DFT results

As measured, KCl (Fm-3m) has an electron affinity of 0.4 eV. PBEsol gives a (110) slab of sylvite (KCl) (13.3 Å thick film) an electron affinity of 1.4 eV. Experimentally, Ti (P63/mmc) has a volume of 17.66 Å³/atom (diffraction). PW91 predicts that omega-Ti has a volume of 17 Å³ per atom. As measured, TaB (Cmcm) has a volume of 11.21 Å³/atom (diffraction). PBEsol gives CrB-type TaB a volume of 11 Å³ per atom. r²SCAN gives N_i^0 in Ge5SiN8 in I-4 (28-site supercell) a largest shift of a host atom of 0.587 Å. SCAN gives HfTaNbC3 in P3m1 a density of states within about 0.4 eV of the Fermi level of 0.276 states/eV per atom. PBE predicts that a (10-10)-oriented film of TaN (around 8 angstroms thick, outermost tantalum swapped out for molybdenum) has a net moment of 0.1 μB per atom. PET-OMat-S (machine-learned potential) gives AlIn3Sb2Bi2 in Fmm2 (remark: doubtful: it includes the strain energy of another functional's geometry) an energy of formation of 0.1 eV per atom. MACE-MPA-0 (machine-learned potential) predicts that RuNiAl2 in P4/mmm has an energy of formation of -0.7 eV per atom. In experiments on SiO2 (amorphous), the ionisation energy is 9.4 eV. RPBE gives a (001)-oriented rutile-type SiO2 surface (6.7 Å thick film) an ionization potential of 6.7 eV. Experimentally, Sn (I41/amd) has a mean surface energy of 0.673 J/m² (at melting point, in vacuum, zero creep). PBE predicts that a (110)-oriented beta-Sn surface in I4_1/amd (12.4 Å thick film) (remark: doubtful: it includes the strain energy of another functional's geometry) has a surface energy of 0.5 J/m². r²SCAN predicts that V_Mg^0 (site 2 of 2) in Mg4CdZnO6 in P2/m (24-site supercell) has a mean outward shift of the defect site's first shell of neighbours of 0.169 Å and a largest shift of a host atom of 0.255 Å. PBEsol predicts that the (110) surface of Cu4OSe in P-43m (6.6 Å film) has an electron affinity of 4.6 eV.